Within hybrid DFT (HSE06), Li4SrAs2 [R-3m, no. 166] is found to have a cell volume per atom of 19.0 Å³ per atom.

Within MACE-MPA-0+D3(BJ) (machine-learned potential), Pb2Zn3Se3Te2 [R3m, no. 160] is found to have a cell volume per atom of 30.6 Å³ per atom.

CsNaO2Cl [Cm, no. 8] was studied in SOGGA, where its cell volume per atom equals 22.4 Å³ per atom.

SrHfSe3 (strontium hafnium selenide) [P-1, no. 2] was studied in hybrid DFT (HSE06), where its cell volume per atom equals 28.6 Å³ per atom.

Within SevenNet-0 (machine-learned potential), Zr2Ag3 [I4/mmm, no. 139] is found to have a cell volume per atom of 19.9 Å³ per atom.

Within hybrid DFT (HSE06), pyrite-type silicon(IV) oxide (at a pressure of 3 GPa) is found to have a cell volume per atom of 7.2 Å³ per atom. When SiO2 (P3121) at ambient pressure is measured, the volume is 12.56 Å³/atom (diffraction).

Within optB88-vdW, MoSiGe [P3212, no. 153] (at a pressure of 6 GPa) is found to have a cell volume per atom of 14.2 Å³ per atom.

TaAl5 [Amm2, no. 38] was studied in DFT (r2SCAN), where its cell volume per atom equals 16.1 Å³ per atom.

Within DFT (LDA), SrAu4P2 [R-3m, no. 166] is found to have a cell volume per atom of 18.9 Å³ per atom.

Within optB86b-vdW, Mg2SnPbPAs3 [P1] is found to have a cell volume per atom of 28.1 Å³ per atom.

Within SevenNet-l3i5 (machine-learned potential), MgLuNi2P2 [P-3m1, no. 164] is found to have a cell volume per atom of 15.5 Å³ per atom.

Within MACE-MPA-0 (machine-learned potential), Hf2PbAs3 [P-4m2] is found to have a cell volume per atom of 20.8 Å³ per atom.

Al3PAsSb [P3m1, no. 156] was studied in hybrid DFT (HSE06), where its cell volume per atom equals 24.1 Å³ per atom.

Mg3RhCu2 [P4/mmm, no. 123] was studied in PET-OMAD-S (machine-learned potential), where its cell volume per atom equals 14.9 Å³ per atom.

KHg2InSe4 [I222, no. 23] was studied in WC, where its cell volume per atom equals 30.0 Å³ per atom.

A15 Ta3Au (-1% (001) biaxial strain) was studied in DFT-PBEsol, where its cell volume per atom equals 17.1 Å³ per atom. Measurements on unstrained Ta3Au (Pm-3n) find a volume of 17.78 Å³/atom (diffraction).

Within PET-OMAD-S (machine-learned potential), PbCdSn2Se4 [P2/m, no. 10] (-0.8% (001) biaxial strain) is found to have a cell volume per atom of 25.7 Å³ per atom.

Within DFT (r2SCAN), GdOH [P4/nmm, no. 129] is found to have a cell volume per atom of 11.3 Å³ per atom.

Within DFT-PBEsol, ordered Ag2AuTa0.5Nb0.5S4 [P-4m2, no. 115] is found to have a cell volume per atom of 25.9 Å³ per atom.

Within PET-OMat-S (machine-learned potential), LuAu2In2 [I4/mmm, no. 139] is found to have a cell volume per atom of 22.8 Å³ per atom.

Ba2ZnSeO6 [Fm-3m] was studied in r2SCAN+D3(BJ), where its cell volume per atom equals 12.5 Å³ per atom.

Within PET-OMAD-S (machine-learned potential), C3Si11 [R3m] is found to have a cell volume per atom of 15.4 Å³ per atom.

CdInPS [R3m, no. 160] (uniaxial strain ∥ [0001]: +1.2%) was studied in PET-OMAD-S (machine-learned potential), where its cell volume per atom equals 25.3 Å³ per atom.

Within PET-MAD-S 1.6 (machine-learned potential), HgZn3S2Se2 [Pm] is found to have a cell volume per atom of 22.7 Å³ per atom.

Within DFT (r2SCAN), In2AlGaB2Sb6 [P1] is found to have a cell volume per atom of 26.8 Å³ per atom.

Within optPBE-vdW, W2S3Te [Pm] is found to have a cell volume per atom of 21.1 Å³ per atom.

ordered VMo0.25W0.75 [Fmmm, no. 69] was studied in HSEsol, where its cell volume per atom equals 14.1 Å³ per atom.

InAl5As3Sb3 [P3m1, no. 156] was studied in vdW-DF-cx, where its cell volume per atom equals 27.2 Å³ per atom.

Within DFT (r2SCAN), CsRbK2MgAs2 [R3m] is found to have a cell volume per atom of 43.0 Å³ per atom.

Y4RuCo [I422] was studied in DFT (r2SCAN), where its cell volume per atom equals 23.9 Å³ per atom.

Within MACE-MPA-0 (machine-learned potential), CaAuZn2Si [I4mm, no. 107] is found to have a cell volume per atom of 19.1 Å³ per atom.

Within r2SCAN+SOC, Sr2CaSbBr2Cl [P4/mmm, no. 123] is found to have a cell volume per atom of 35.4 Å³ per atom.